First-principles data

PBE gives Hf6Co8Ni8P7 in Fm-3m an enthalpy of formation of -0.75 eV per atom. PBE gives HfNiSi in Pnma a largest single-site spin moment (m_max) of 0.000 μB. GFN1-xTB (tight binding) gives Ge5Si in Imm2 (-0.5% biaxial strain in the (001) plane) a V/N of 23.8 Å3/atom. GFN1-xTB (tight binding) gives 2H-tungsten disulfide (-0.75% axial strain in the [11-20] direction) (remark: doubtful: it relaxed to a cell whose proportions differ from the given one's by over 8%) a V/N of 17.0 Å3/atom. As measured, unstrained WS2 (P63/mmc) has a volume of 17.68 Å³/atom (diffraction).